PBEsol gives cubic perovskite SrFeO3 in Pm-3m (spins alternating (001) planes) (remark: doubtful) a near-Fermi-level density of states (DOS, window half-width ≈ 0.4 eV) of 0.308 states/eV per atom. PET-OMat-S (machine-learned potential) predicts that IrNiAs in P4/nmm has a B0 of 206 GPa. PBEsol predicts that trigonal HgZnSeTe in #156 has a mean atomic volume of 28 Å3/atom. r2SCAN predicts that orthorhombic TaYLa₂O₇ in #65 has a computed E_gap of 3.7 eV. PBE gives trigonal Al₆P₅N in #157 (ε_biax = +2.4% in the (0001) plane, all other strains zero) a strain energy per atom of 14.53 meV per atom and a mean in-plane stress σ∥ (positive = tensile) of 4.859 GPa. PBE gives monoclinic NbW₂CN₂ in #6 a mean atomic volume of 11 Å3/atom. PBEsol predicts that L10 NiCo in #123 has a single-crystal elastic constant C12 of 95.45 GPa, a single-crystal elastic constant C13 of 174.3 GPa, a single-crystal elastic constant C33 of 345.7 GPa, a single-crystal elastic constant C44 of 164.3 GPa, a largest local spin magnetic moment μ_spin of 1.650 μB and a ν_VRH of 0.282. Experimentally, NiCo (Fm-3m) has an ordered moment of 1.8 μB (for Co, neutron diffraction). revPBE gives Cu2TeSe in P-6m2 (-1% biaxial strain in the (0001) plane) a computed E_gap of 0.0 eV. PBEsol gives tetragonal ScP₂S₄Br in #123 an E_form of -0.6 eV per atom. PBEsol gives AlSb a computed E_gap of 1.1 eV. Experiment gives it a band gap of 1.6 eV. PET-OMat-S (machine-learned potential) predicts that monoclinic Pt₃NiGeSi₃ in #6 ((010) plane strained biaxially by -3.6%) has a mean atomic volume of 15 Å3/atom. PBEsol gives trigonal Ge₃Sn₂C₃ in #156 (external pressure of 6 GPa) a near-Fermi-level density of states (DOS, window half-width ≈ 0.2 eV) of 0.309 states/eV per atom. PBE+D3(BJ) gives rhombohedral MgGePBi in #160 a mean magnitude of the group velocity on the Fermi surface of 7.516 10⁵ m/s. PET-OMat-S (machine-learned potential) predicts that monoclinic NbW₂S₄Se₂ in #8 (remark: doubtful: it includes the strain energy of another functional's geometry) has an E_form of -0.8 eV per atom. LDA gives cubic MoTi in #221 an E_form of -0.1 eV per atom. LDA gives Mo4S5Se3 in P3m1 (+2% biaxial strain in the (0001) plane) (remark: doubtful: the gap is so narrow that the bands may be crossed or inverted) a computed Eg^dir of 0.604 eV. PBEsol predicts that Al2PAs in Pmn21 has an E_form of -0.5 eV per atom. PBE gives monoclinic VNb₂TaO₁₀ in #6 (+1.2% strain applied along the [010] axis) a strain energy per atom of 1.174 meV per atom and a uniaxial stress (+ tensile, − compressive) of 2.439 GPa. PBEsol gives rhombohedral CrY₂CaO₆ in #148 (external pressure of 12 GPa) a near-Fermi-level density of states (DOS, window half-width ≈ 0.2 eV) of 0.517 states/eV per atom, a near-EF spin polarization of 100 % and a largest local spin magnetic moment μ_spin of 1.813 μB. PET-OMAD-S+D3(BJ) (machine-learned potential) predicts that trigonal Cd₂SeTe in #156 ((0001) plane strained biaxially by +1.6%) has a mean atomic volume of 31 Å3/atom. MACE-MPA-0 (machine-learned potential) predicts that trigonal AlGa₃P₃Sb in #156 (constrained to the Ga₃AlAs₃Sb lattice) has a B0 of 44 GPa. PBE gives Pb2ZrTiO6 in I4mm a theoretical density of 7.402 g/cm³ and an average nearest-neighbor distance ⟨dNN⟩ of 2.033 angstrom. PBEsol predicts that wurtzite GaAs in P63mc has a lowest Γ-point phonon frequency excluding acoustic modes (imaginary reported as negative) of 55.91 1/cm. PBEsol predicts that cubic Hg₃Ba in #221 has a near-Fermi-level density of states (DOS, window half-width ≈ 0.2 eV) of 0.899 states/eV per atom.